AgAu3In (space group P3m1, no. 156), neutral vacancy on the gold sublattice (next to 3 Ag, 6 Au and 2 In), supercell of 30 atoms by DFT (PBE) → density of electronic states g(E) within roughly 0.4 eV on either side of the Fermi level 0.382 states/eV per atom
AlGaO6Sc2 (space group R3, no. 146) by DFT (PBEsol) → density ρ 4.600 g/cm^3, avg. NN distance r_NN 1.938 Å, lattice parameter a 5.123 Å, c lattice constant 13.47 Å, avg. distance from Sc to its 6 NNs 2.118 Å
Sb2SeTe2 (space group R3m, no. 160) by PBE+D3(BJ) → atomic volume 29.7 Å^3/atom [observed: Sb2SeTe2 (R-3m): volume 30.32 Å³/atom (302 K, diffraction)]
B1 lithium fluoride, neutral vacancy on the fluorine sublattice, supercell of 54 atoms by DFT (PBEsol) → total spin magnetic moment of the cell 1 μB, maximum local spin moment 0.035 μB